First-principles data

According to HSE06+D3(BJ), monoclinic Hf2TiS5Se (Cm) has a softest optical mode frequency at q = 0 (negative if unstable) of 53.07 1/cm.
According to r2SCAN, CaGeF6 (Fm-3m) has an average nearest-neighbor distance of 1.853 Å, an a-axis lattice constant of 8.082 Å and a shortest Ca–X distance (X any atom) of 2.244 Å. Experiment gives it a = 7.96 Å (ordered ReO3 type, high-temperature form, at or above 390 K).
At the PBEsol level, tetragonal Sc2InYN4 (P4mm) shows a C13 of 117.0 GPa, a C33 of 278.4 GPa, a C44 of 126.3 GPa, a Voigt-Reuss-Hill Poisson ratio ν_VRH of 0.230, a polycrystalline longitudinal sound velocity of 7.630 km s⁻¹ and a shear sound speed (polycrystalline) of 4.518 km s⁻¹.
At the AM05 level, tetragonal AgHg2BTe4 (I-4) shows a ΔEf of 0.02 eV/atom.
According to r2SCAN, tetragonal LaSc2Ga2 (I4/mmm) has a ΔEf of -0.59 eV/atom.
According to PBEsol+DMFT, NaFeS2 (C2/m) (remark: not the ground state) has a maximum long-time d-shell magnetic moment in the paramagnetic phase of 0.552 μ_B, a largest instantaneous d-shell magnetic moment of 1.922 μ_B and an effective mass enhancement of 1.597.
According to r2SCAN, PdPtAl4 (P4/mmm) has a shear sound speed (polycrystalline) of 2.348 km s⁻¹ and an elastic Debye temperature θD of 306.1 K.
According to HSE06, WCo (Pmma) (+1.5% biaxial strain in the (001) plane) (remark: without LO-TO splitting) has a highest phonon wavenumber at q = 0 (without LO–TO splitting) of 262 1/cm.
According to PET-MAD-S 1.6 (machine-learned potential), orthorhombic TaTiSi2 (Amm2) has a softest optical mode frequency at q = 0 (negative if unstable) of 169.8 1/cm.
At the PBEsol+DMFT level, tetragonal Pt4Pd6LiAu (I4/mmm) shows a maximum long-time d-shell magnetic moment in the paramagnetic phase of 0.109 μ_B, a largest instantaneous d-shell magnetic moment of 0.784 μ_B and an effective mass enhancement of 1.072.
At the r2SCAN level, tetragonal InBSb2 (P-4m2) (uniaxially strained by -1% along [100]) shows a softest optical mode frequency at q = 0 (negative if unstable) of 25.93 1/cm.
At the rVV10 level, white P (P-1) (pressurized to 1 GPa) shows a volume of 24.2 Å³/atom. When P (P-1) at ambient pressure is measured, the volume is 26.47 Å³/atom (158 K, diffraction).
According to PBEsol, rhombohedral Ga3Al2P2Sb3 (R3m) (shear strain of +2.25% between the [11-20] and [1-100] directions) (remark: without LO-TO splitting) has a highest phonon wavenumber at q = 0 (without LO–TO splitting) of 410 1/cm.
At the PBEsol level, orthorhombic Zn3Si (Cmmm) shows a Voigt-Reuss-Hill Poisson ratio ν_VRH of 0.401, a polycrystalline longitudinal sound velocity of 4.239 km s⁻¹, a shear sound speed (polycrystalline) of 1.721 km s⁻¹ and an elastic Debye temperature θD of 238.4 K.
According to PBEsol, tetragonal Ta8AlGaGe2 (P422) has a density of states within about 0.4 eV of the Fermi energy of 0.595 states/eV per atom.
According to SCAN, PbO2 (C2/m) has a density of states within about 0.4 eV of the Fermi energy of 0.316 states/eV per atom.
According to LDA, rhombohedral perovskite LaGaO3 (pressurized to 15 GPa) has a volume of 10.7 Å³/atom. Experiment gives LaGaO3 (R-3c) at ambient pressure a volume of 11.91 Å³/atom (diffraction).
According to LDA, rhombohedral FeNiF6 (R-3) has a density of states within about 0.2 eV of the Fermi energy of 0.802 states/eV per atom, a spin polarization P close to the Fermi level of 96.89 % and a maximum spin magnetic moment on a single atom of 3.398 μ_B.
According to PBEsol, tetragonal TaCo2B2 (I4/mmm) ((110) plane strained biaxially by -0.75%) has a volume of 9.3 Å³/atom.
At the HSE06 level, orthorhombic ordered Sc0.75Ga0.25N (Pmmn) (with the lattice vectors of Sc3InN4) shows a computed energy band gap of 1.55 eV.
At the PBEsol level, hexagonal MgMo4AlC2 (P-6m2) shows a C33 of 281.2 GPa, a C44 of 119.0 GPa, a Voigt-Reuss-Hill Poisson ratio ν_VRH of 0.230, a polycrystalline longitudinal sound velocity of 6.784 km s⁻¹, a shear sound speed (polycrystalline) of 4.018 km s⁻¹ and an elastic Debye temperature θD of 555.5 K.
At the PBEsol level, NbPd2 (Immm) (at 2 GPa) shows a softest optical mode frequency at q = 0 (negative if unstable) of 139.4 1/cm.
At the MS1 level, hexagonal La3AuAl3Si2 (P-62m) shows a ΔEf of -0.66 eV/atom.
According to r2SCAN, tetragonal TiAgCu (I4mm) has a ħω_p,c of 2.692 eV, an orientationally averaged ρλ figure of merit of 18.24 10⁻¹⁶ Ω m², an ab-plane ρ × λ of 15.81 10⁻¹⁶ Ω m² and a product of resistivity and electron mean free path along the c direction of 26.34 10⁻¹⁶ Ω m².
According to SevenNet-0 (machine-learned potential), Ca2AgCuAs2 (P-6m2) has a bulk modulus K of 61 GPa.
At the PET-OMat-S (machine-learned potential) level, monoclinic Li2In2SeS3 (C2) shows a volume of 24.2 Å³/atom.
According to mBEEF, MgRh5 (R32) (+2.4% biaxial strain in the (0001) plane) has a volume of 14.2 Å³/atom.
At the HSE12s level, rhombohedral LaYSeTe (R3m) shows a computed energy band gap of 0.00 eV.
According to PBEsol, SrCAs2 (R-3m) has an electron effective mass m* of 0.20 m0.
According to PBEsol+D3(BJ), monoclinic K3NaSiCN4 (Cm) (remark: doubtful: it includes the strain energy of another functional's geometry) has an E_mix (ref. K4SiCN4 and Na4SiCN4, both C2/m) of 20.95 meV per atom.
At the MACE-MPA-0 (machine-learned potential) level, hexagonal BaPt3Ag2 (P6/mmm) shows a bulk modulus K of 102 GPa.
At the MACE-MPA-0 (machine-learned potential) level, tetragonal La3Ni2Au (P4/mmm) (remark: without LO-TO splitting) shows a highest phonon wavenumber at q = 0 (without LO–TO splitting) of 93 1/cm.